Calculated properties

When 2H-AlP (at 0.5 GPa) is calculated with PBEsol+D3, the average volume per atom is 20 Å³/atom.
When C40 VSi2 (#180) is calculated with CHGNet 0.3.0 (machine-learned potential), the average volume per atom is 13 Å³/atom. Measurements on VSi2 (P6222) find a volume of 12.82 Å³/atom (diffraction).
When tetragonal PtAu (#129) (2 + 2 superlattice) is calculated with PET-MAD-S 1.6 (machine-learned potential), the average volume per atom is 17 Å³/atom.
When Al2In2PAsSb2 (Cm) (-1% uniaxial strain along [100]) is calculated with r2SCAN+SOC, the average volume per atom is 28 Å³/atom.